Simulation summary

Formula; Space group; Functional; Remark; Result; measured
CrCs₂I₂Cl₄; No. 139; r2SCAN+U; -; "maximum magnetic moment on an individual atom 2.81 μ_B; saturation magnetisation μ_0M_s 0.08 T; magnitude of the spin polarisation of the Fermi-level density of states 63 %; energetic preference for ferromagnetism over the lowest-lying alternative ordering 5 meV per magnetic atom"; -
FeNaSe₂; No. 26; r2SCAN meta-GGA; -; "maximum magnetic moment on an individual atom 3.48 μ_B; saturation magnetisation μ_0M_s 0.00 T; energetic preference for ferromagnetism over the lowest-lying alternative ordering -434.7 meV per magnetic atom"; -
MnTiO3; R3c; r2SCAN+U; -; "maximum magnetic moment on an individual atom 4.17 μ_B; saturation magnetisation μ_0M_s 0.00 T; energetic preference for ferromagnetism over the lowest-lying alternative ordering -21 meV per magnetic atom"; ordered moment = 3.9 μB (for Mn, 2 K, neutron diffraction)
Cu₂Ca₃O₄F₂; No. 139; r2SCAN meta-GGA; -; "maximum magnetic moment on an individual atom 0.47 μ_B; saturation magnetisation μ_0M_s 0.00 T; energetic preference for ferromagnetism over the lowest-lying alternative ordering -43 meV per magnetic atom"; -
Ni₂Rb₃Cs₄F₁₁; No. 107; r2SCAN+U; -; "maximum magnetic moment on an individual atom 1.73 μ_B; energetic preference for ferromagnetism over the lowest-lying alternative ordering -40 meV per magnetic atom"; -
CaMnTe2; P3m1; r2SCAN meta-GGA; -; "maximum magnetic moment on an individual atom 4.34 μ_B; saturation magnetisation μ_0M_s 0.00 T; energetic preference for ferromagnetism over the lowest-lying alternative ordering -42.7 meV per magnetic atom"; -
MnCs₃Cl₅; No. 140; r2SCAN+rVV10; -; "maximum magnetic moment on an individual atom 4.22 μ_B; saturation magnetisation μ_0M_s 0.00 T; energetic preference for ferromagnetism over the lowest-lying alternative ordering 0.0 meV per magnetic atom"; -
CsBaRuO4; P4/nmm; r2SCAN meta-GGA; -; "maximum magnetic moment on an individual atom 1.26 μ_B; saturation magnetisation μ_0M_s 0.00 T; energetic preference for ferromagnetism over the lowest-lying alternative ordering -75 meV per magnetic atom"; -
FeKSi₂O₆; No. 43; DFT (PBE); -; "maximum magnetic moment on an individual atom 3.58 μ_B; saturation magnetisation μ_0M_s 0.00 T; energetic preference for ferromagnetism over the lowest-lying alternative ordering -19 meV per magnetic atom"; -
GdFe(NH2)6; R-3; r2SCAN+rVV10; -; "maximum magnetic moment on an individual atom 6.94 μ_B; saturation magnetisation μ_0M_s 0.87 T"; -
Co₄SiP₃; No. 6; r2SCAN meta-GGA; -; "maximum magnetic moment on an individual atom 0.12 μ_B; saturation magnetisation μ_0M_s 0.05 T; magnitude of the spin polarisation of the Fermi-level density of states 37 %; energetic preference for ferromagnetism over the lowest-lying alternative ordering 2 meV per magnetic atom"; -
Gd; P6/mmm; DFT (PBE); -; "maximum magnetic moment on an individual atom 7.30 μ_B; saturation magnetisation μ_0M_s 0.00 T; magnitude of the spin polarisation of the Fermi-level density of states 0.0 %; energetic preference for ferromagnetism over the lowest-lying alternative ordering -13 meV per magnetic atom"; Gd (P63/mmc): ordered moment = 6.44 μB (single crystal, for Gd, local 4f moment by spin density integration, below saturation at unstated measurement temperature, excludes conduction electron polarization, polarized neutron diffraction), saturation magnetisation = 2.589 T (0 K)
Fe₂Sr₂O₅; No. 121; r2SCAN+U; -; "maximum magnetic moment on an individual atom 3.71 μ_B; saturation magnetisation μ_0M_s 0.00 T; energetic preference for ferromagnetism over the lowest-lying alternative ordering -239 meV per magnetic atom"; Fe2Sr2O5 (Pnma): ordered moment = 4.5 μB (for Fe, 77 K)
FeY₂O₅; No. 5; r2SCAN+U; the magnetic order is undecided; "maximum magnetic moment on an individual atom 3.93 μ_B; saturation magnetisation μ_0M_s 0.00 T; energetic preference for ferromagnetism over the lowest-lying alternative ordering -26 meV per magnetic atom"; -
HfCoF₆; No. 166; r2SCAN+U; -; "maximum magnetic moment on an individual atom 2.66 μ_B; saturation magnetisation μ_0M_s 0.00 T; energetic preference for ferromagnetism over the lowest-lying alternative ordering -1 meV per magnetic atom"; -
CeOF (cerium oxyfluoride); No. 129; r2SCAN meta-GGA; -; "maximum magnetic moment on an individual atom 0.93 μ_B; saturation magnetisation μ_0M_s 0.25 T; energetic preference for ferromagnetism over the lowest-lying alternative ordering 1 meV per magnetic atom"; -